Computed values

Formula, Symmetry, observed, Theory, Remark, Result
AlB2-type zirconium boride, P6/mmm, "formation enthalpy = -322.59 kJ/mol, or -1.1145 eV/atom (298 K)", r2SCAN, -, E_form -1.07 eV per atom
trinickel phosphide, P6322, -, PBEsol, -, density of states within about 0.2 eV of the Fermi energy 0.401 states/eV per atom
NiCu2Al, F-43m, -, PBEsol, -, minimum optical phonon frequency ω_min at the Γ point (imaginary modes negative) 174.5 cm-1
titania-II, Pbcn, "TiO2 (rutile, P42/mnm): formation enthalpy = -944 kJ/mol (298 K)", r2SCAN, -, E_form -3.36 eV per atom
NaCl-type yttrium monoselenide, -, -, LDA, without LO-TO splitting, highest-frequency Γ mode without LO–TO splitting 220 cm-1
Ti4CN3, P4/mmm, -, PBEsol, without LO-TO splitting, highest-frequency Γ mode without LO–TO splitting 635 cm-1
ordered InP0.5As0.5, R-3m, -, PBEsol, -, V/N 21.5 Å^3/atom
PtCu2Al, P-3m1, -, RPBE, -, E_form -0.16 eV per atom
wurtzite CdTe, P63mc, "CdTe (P63mc): band gap = 1.47 eV (film, UV-Vis absorption)", HSE06, -, computed smallest direct gap 1.599 eV
sodium hydrogen fluoride, R-3m, volume = 11.98 Å³/atom (diffraction), PBEsol, -, V/N 11.9 Å^3/atom
B3NP2, Imm2, -, PET-OMat-S (machine-learned potential), -, Debye temperature (elastic) 1176 K
BAl3As4, R3m, -, PBEsol, -, B_0 79 GPa